| compound | symmetry | experimental value | functional | remark | result |
|---|---|---|---|---|---|
| SiO2 | I4/mcm | SiO2 (rutile (stishovite), P42/mnm): highest zone-centre phonon 967 cm⁻¹ (Raman scattering) | r2SCAN+D3 | - | highest Γ-point phonon frequency without LO–TO splitting 1055 cm⁻¹; wavenumber of the most intense Raman band 866 cm⁻¹; Raman efficiency of the most intense line above 50 cm⁻¹ 96.4 10⁻⁹ per cm and steradian; contribution of the strongest Raman mode to the total peak area above 50 cm⁻¹ (without longitudinal optical modes) 74 %; combined scattering efficiency of all Raman peaks above 50 cm⁻¹ (longitudinal optical phonons omitted) 131.1 10⁻⁹ per cm and steradian |
| BaSb2Zn | No. 139 | - | DFT (r2SCAN) | - | total magnetic moment per atom 0.00 μB/atom |
| Be3O4Ra | No. 190 | - | DFT (r2SCAN) | - | electron effective mass for density of states calculations 0.43 m_e; effective electron mass mn* in the direction of lowest mass 0.38 m_e; heaviest principal electron mass 0.57 m_e; CB to CB+1 separation ΔE at the CBM k-point 0.46 eV; hole DOS mass 2.33 m_e; lowest hole effective mass in any crystal direction 1.18 m_e |
| CCdTi2 | No. 194 | - | DFT (PBEsol) | - | 300 K nanowire resistivity for a square cross section 8 nm on a side 21.0 μΩ-cm |
| Ga2ZnZr | No. 123 | - | DFT (PBEsol) | - | total magnetic moment per atom 0.00 μB/atom |
| Ru2VGa | Fm-3m | - | DFT (r2SCAN) | - | crystallographic density Dx 10.06 g/cm³; E_hull (compound itself excluded from the hull) -145 meV/atom; cohesive energy Ec 5.58 eV per atom; DOS(EF) 0.13 per eV per atom |
| rhombohedral AgBiSe2 | - | AgBiSe2 (P-3m1): band gap 0.6 eV (at an unstated temperature) | hybrid DFT (HSE06) | - | computed Eg 0.70 eV |
| Ca3O6U | No. 148 | Ca3O6U (phase not stated): formation enthalpy -3305.4 kJ/mol (298.15 K, solution calorimetry) | DFT (r2SCAN) | - | formation energy per atom -3.42 eV per atom |
| Nd2VO4(PO4) | Pc | - | DFT (r2SCAN) | - | shear modulus 53 GPa; elastic modulus 139 GPa |
| BrClTe2 | No. 12 | - | HSE06+D3 | - | total magnetic moment per atom 0.00 μB/atom |
| TeY | No. 194 | - | DFT (PBEsol) | - | 300 K nanowire resistivity for a square cross section 8 nm on a side 53.8 μΩ-cm |
| LiPZn | No. 186 | LiPZn (F-43m): highest zone-centre phonon 363 cm⁻¹ (Raman scattering) | r2SCAN+rVV10 | without LO-TO splitting | highest Γ-point phonon frequency 345 cm⁻¹ |